How well do first-principles methods describe BaTm6Ge7O24 (P21/m)?

Volume
- calculated, DFT (r2SCAN): 13.76 Å³/atom
- lab: 13.91 Å³/atom (298 K, diffraction)